{"formula": "Pb3O4", "sg": "Pbam", "case": "+1.5% biaxial strain in the (100) plane, other dimensions held", "experiment": "unstrained Pb3O4 (P42/mbc): static permittivity 17.8 (at 400 MHz)", "xc": "r²SCAN", "static dielectric constant": 23.3}
{"formula": "Ti2SiN", "sg": "P63/mmc", "xc": "LDA", "V/N [Å^3/atom]": 11.8}
{"formula": "Pt2AgAu5", "sg": "I4/mmm", "case": "-3% uniaxial deformation along [110]", "xc": "GGA-PBEsol", "near-Fermi-level density of states (DOS, window half-width ≈ 0.2 eV) [states/eV per atom]": 0.428, "E_strained − E_unstrained [meV/atom]": 1.843, "uniaxial stress (tension positive) [GPa]": -1.288}
{"formula": "Ge3C", "sg": "R3m", "case": "-0.75% uniaxial deformation along [11-20]", "xc": "GFN1-xTB (tight binding)", "near-Fermi-level density of states (DOS, window half-width ≈ 0.2 eV) [states/eV per atom]": 0.125, "E_strained − E_unstrained [meV/atom]": 0.185, "uniaxial stress (tension positive) [GPa]": -0.531}
{"formula": "Rh2Cu3", "sg": "I4/mmm", "case": "at 4 GPa", "xc": "HISS", "remark": "doubtful: it relaxed to a cell whose proportions differ from the given one's by over 8%", "net magnetization [μ_B/atom]": 0.49}
{"formula": "vacancy-ordered double perovskite Cs2ZrBr6", "experiment": "Cs2ZrBr6 (Fm-3m): optical gap 3.76 eV (nanostructure, UV-visible absorption onset)", "xc": "r²SCAN+rVV10", "calculated E_g [eV]": 3.10}
{"formula": "GaAlNP", "sg": "P3m1", "xc": "SevenNet-l3i5 (machine-learned potential)", "remark": "without LO-TO splitting", "highest phonon wavenumber at q = 0 (without LO–TO splitting) [cm^-1]": 661}
{"formula": "CSi3", "sg": "P-6m2", "case": "(0001) plane strained biaxially by +0.75%", "xc": "HSE06", "lowest Γ-point phonon frequency excluding acoustic modes (imaginary reported as negative) [cm^-1]": 86.00}
{"formula": "Al4NP3", "sg": "P-4m2", "xc": "SevenNet-l3i5+D3(BJ) (machine-learned potential)", "incompressibility [GPa]": 98}
{"formula": "Nb3Mo", "sg": "Fm-3m", "xc": "PET-MAD-S 1.6 (machine-learned potential)", "modulus of rigidity (Hill average) [GPa]": 29.69, "Young's modulus E in the Hill approximation [GPa]": 82.60, "elastic constant C11 [GPa]": 180.3, "elastic constant C12 [GPa]": 99.15, "elastic constant C44 [GPa]": 24.04, "Poisson's ratio ν_H in the Hill approximation": 0.391}
{"formula": "Hf2TaNbC4", "sg": "P2/m", "xc": "GGA-PBEsol", "near-Fermi-level density of states (DOS, window half-width ≈ 0.2 eV) [states/eV per atom]": 0.297, "modulus of rigidity (Hill average) [GPa]": 215.6, "Young's modulus E in the Hill approximation [GPa]": 518.8, "Poisson's ratio ν_H in the Hill approximation": 0.203, "polycrystalline P-wave velocity [km/s]": 6.885, "S-wave velocity of the polycrystalline material [km/s]": 4.202}
{"formula": "Nb3C2", "sg": "R-3c", "xc": "GGA-PBEsol", "incompressibility [GPa]": 273}
{"formula": "Ti2NbSi3", "sg": "P-6m2", "xc": "MACE-MPA-0 (machine-learned potential)", "remark": "without LO-TO splitting", "highest phonon wavenumber at q = 0 (without LO–TO splitting) [cm^-1]": 282}
{"formula": "K4IBrCl2F4", "sg": "Amm2", "xc": "r²SCAN", "V/N [Å^3/atom]": 24.0}
{"formula": "CuPt", "sg": "P4/mmm", "xc": "r²SCAN", "lowest Γ-point phonon frequency excluding acoustic modes (imaginary reported as negative) [cm^-1]": 161.5}
{"formula": "Mg2Sc6CO", "sg": "Fm-3m", "xc": "SevenNet-0 (machine-learned potential)", "lowest Γ-point phonon frequency excluding acoustic modes (imaginary reported as negative) [cm^-1]": 100.6}